Simulation summary

Zn3Se2 (space group P4mm) / PBEsol / ΔH_f -0.13 eV atom⁻¹
rutile germanium(IV) oxide, input structure in space group 58, Pnnm / PBE+D3(BJ) / computed minimum direct energy gap 1.423 eV; vs observed: band gap = 4.68 eV (rutile, 10 K, optical absorption)
K2SbNbO6 (space group Pm, no. 6) / r²SCAN+rVV10 / electron effective mass 0.27 mₑ
Ta4Rh3Co9 (space group P-6m2, no. 187) / PBE / maximum atom-resolved spin moment 0.000 μB
Zr3Sn3N8 (space group R3, no. 146) / PBE / computed minimum direct energy gap 1.104 eV
Os3NiSb3As5 (space group Pm) / PBE / mean bond length between the Os site and its 6 nearest neighbours 2.564 angstrom
Sn2Ge5Pb (space group P3m1, no. 156) / r2SCAN / ΔH_f 0.17 eV atom⁻¹
cadmium monosulfide (space group P-6m2, no. 187) / PBE+D3(BJ) / volume per atom 20.4 Å3/atom; vs observed: CdS (F-43m): volume = 24.81 Å³/atom (diffraction)
W2MoO9 (space group Cmmm, no. 65), uniaxially strained by +1% along [010] / PET-MAD-S 1.6 (machine-learned potential) / ΔE vs. the undeformed cell 1.550 meV atom⁻¹ / uniaxial stress (+ tensile, − compressive) 3.300 GPa
silver bismuth sulphide (space group R-3m, no. 166) / revPBE / computed minimum direct energy gap 1.291 eV
TiMo3S8 (space group P-6m2) / rVV10 / second-order elastic constant C44 10.49 GPa
ordered Ba0.5Sr0.5RuO3 (space group Amm2, no. 38), +3% uniaxial deformation along [100], cell otherwise fixed / MACE-MPA-0 (machine-learned potential) / ΔE vs. the undeformed cell 8.994 meV atom⁻¹ / uniaxial stress (+ tensile, − compressive) 6.987 GPa
Ba3SnTi2O9 (space group P4/mmm, no. 123), +1% (100) biaxial strain, out-of-plane dimension fixed / PBE0+D3(BJ)-ATM / computed band-gap energy 3.88 eV
GaAl2P2Sb (space group P3m1, no. 156) / MACE-MPA-0 (machine-learned potential) / bulk modulus B 74 GPa
Li2Mn2CoO8 (space group C2/m, no. 12) / MACE-MPA-0 (machine-learned potential) / volume per atom 10.5 Å3/atom
ordered AlP0.5As0.5 (space group P-4m2, no. 115) / GW (G₀W₀@PBE) / computed band-gap energy 1.92 eV
mercury(II) sulfide (space group P63mc, no. 186) / PET-OMat-S (machine-learned potential) / ΔH_f -0.12 eV atom⁻¹; vs observed: HgS (phase not stated): formation enthalpy = -58.2 kJ/mol (298 K)
diantimony trisulfide, free-standing 2D crystal, in-plane ε_xx = ε_yy = +0.75% / HSE06@PBE / computed minimum direct energy gap 1.874 eV
fluorite-type PtSn2, (001) biaxial strain, ε = -0.8% / PET-OMat-S (machine-learned potential) / ΔE vs. the undeformed cell 0.670 meV atom⁻¹ / average in-plane stress (tensile positive) -0.622 GPa
ScAl3O6 (space group Cm), +3.6% biaxial strain in the (100) plane / vdW-DF-cx / harmonic mean of the directional hole effective masses 3.680 mₑ
YGaN2 (space group R-3m, no. 166) / PBEsol / volumetric mass density 6.562 g/cc / average nearest-neighbor distance 2.249 angstrom / unit cell dimension a 3.277 angstrom / c-axis lattice parameter 15.24 angstrom / mean bond length between the Y site and its 6 nearest neighbours 2.344 angstrom
Mn3Fe5 (space group Cmm2, no. 35), at 12 GPa / PBEsol / volume per atom 10.2 Å3/atom
HfGeSi4N8 (space group Pm), -1.2% biaxial strain in the (001) plane / PBEsol / ΔE vs. the undeformed cell 3.705 meV atom⁻¹ / average in-plane stress (tensile positive) -4.288 GPa
wurtzite indium monoantimonide, +2.25% shear deformation between [0001] and [11-20] / PET-OMat-S (machine-learned potential) / ΔE vs. the undeformed cell 0.870 meV atom⁻¹ / shear stress component 0.345 GPa